First-principles data

We ran hybrid DFT (HSE06) on rutile TiO2 [P42/mnm] and found that its computed E_gap is 3.33 eV. In the lab, it shows a band gap of 3.1 eV (rutile, nominal reported gap).

We ran DFT-PBEsol on the (010) surface of Ga3PAsSb [Imm2] (6.1 Å film) and found that its computed E_gap is 0.00 eV.

When a sheet of BiSb3Se2S2Te2 is calculated with DFT-PBEsol, the computed E_gap is 0.89 eV.

When zinc-blende gallium arsenide [F-43m] is calculated with DFT-PBE (remark: doubtful: the gap is so narrow that the bands may be crossed or inverted), the computed E_gap is 0.14 eV. In experiments on it, the band gap is 1.43 eV (bulk).

We ran DFT-PBEsol on ordered In0.75Al0.25P(11-20) [P3m1] (film thickness 8.1 Å) and found that its computed E_gap is 1.74 eV. Measurements on In0.75Al0.25P (alloy, P63mc) find a band gap of 2.05 eV (nanostructure, 300 K, cathodoluminescence).

We ran PBE+D3(BJ) on GaB2N2As(010) [Cm] (film thickness 6.0 Å) (remark: doubtful: the cells may differ in a second way, such as a distortion that only some of them made, so their differences needn't come from the stated change) and found that its computed E_gap is 1.64 eV.

We ran HSE06@PBE on Ga2AlPAs2(010) [Cm] (film thickness 5.9 Å) and found that its computed E_gap is 1.02 eV.

When Co2Ni2HfZrSi4 [C222] is calculated with DFT-PBEsol, the computed E_gap is 0.00 eV.

When natisite-type Li2TiGeO5 is calculated with hybrid DFT (HSE06), the computed E_gap is 5.50 eV.

We ran r2SCANh on zinc-blende ZnSe and found that its computed E_gap is 2.57 eV. Experimentally, ZnSe (F-43m) has a band gap of 2.67 eV (cubic, 300 K).

When the (11-20) face of gallium aluminum nitride GaAl2N3 [P3m1] (film thickness 6.2 Å) is calculated with HSE06@PBE, the computed E_gap is 3.42 eV. Experimentally, GaAl2N3 (alloy, P63mc) has a band gap of 4.87 eV (film, optical transmittance and reflectance).

When Sr2HfO4 [Pbam] is calculated with HSE06@PBE, the computed E_gap is 5.09 eV.

We ran HSE06@PBE on a (100) film of ZrO2 (about 10 Å thick) and found that its computed E_gap is 5.45 eV.

We ran revPBE on rock-salt YSb [Fm-3m] and found that its computed E_gap is 0.00 eV.

We ran HSEsol on the (0001) surface of 4H-Ge [P63/mmc] (20.0 Å film, hydrogen-capped) and found that its computed E_gap is 0.58 eV.

When hexagonal germania is calculated with PBE0@PBE, the computed E_gap is 5.81 eV. In the lab, it shows a band gap of 6.6 eV (hexagonal, quartz type).

We ran HSE06@PBE on a sheet of AlCl3 and found that its computed E_gap is 7.01 eV.

We ran GW (G0W0 from PBE) on InVO4 [Cmcm] and found that its computed E_gap is 5.17 eV.

We ran HSE06@PBE on phenacite-type germanium nitride(0001) (film thickness 7.8 Å) and found that its computed E_gap is 1.86 eV.

When the (11-20) surface of Mg3SSe2 [P3m1] (4.1 Å film) is calculated with PBE0@PBE, the computed E_gap is 4.50 eV.

When BaSeS [Cc] is calculated with PBEsol+D3(BJ), the computed E_gap is 0.99 eV.

We ran PBE0@PBE on the lithium tantalum niobium oxide Li2TaNbO6 [R-3] and found that its computed E_gap is 5.40 eV.

We ran HSE06@PBE on alpha-cristobalite silica(001) (film thickness 10.6 Å) and found that its computed E_gap is 5.60 eV. In the lab, bulk SiO2 (phase not stated) shows a band gap of 9.0 eV (indirect).

We ran HSE06@PBE on LuF3 (lutetium fluoride) [P-3m1] and found that its computed E_gap is 9.91 eV.

We ran DFT-PBE on a (100) film of MnAlGe (manganese aluminum germanide) (≈10 Å thick, Mn → Cr substitution at the outermost Mn sites) and found that its computed E_gap is 0.00 eV.

When CaGe2Sn3O6 [Cm] is calculated with HSE06@PBE, the computed E_gap is 1.88 eV.

When a sheet of AlBN2 is calculated with hybrid DFT (HSE06), the computed E_gap is 4.49 eV.

When the (0001) surface of LuOF [R-3m] (18.6 Å film) is calculated with DFT (r2SCAN), the computed E_gap is 5.11 eV.

When beta-silicon nitride(0001) (film thickness 4.4 Å) is calculated with PBE0@PBE, the computed E_gap is 3.36 eV. In experiments on bulk Si3N4 (amorphous), the band gap is 5.0 eV (298 K).

We ran HSE06@PBE on the (10-10) surface of wurtzite CdSe [P63mc] (3.7 Å film) and found that its computed E_gap is 2.53 eV. When bulk CdSe (P63mc) is measured, the band gap is 1.7 eV (bulk).

We ran PBEsol+SOC on Be2PI [R3m] and found that its computed E_gap is 0.99 eV.

When ordered Ge0.5Si0.5O2(100) [P21] (film thickness 13.2 Å) is calculated with DFT-PBE, the computed E_gap is 1.29 eV.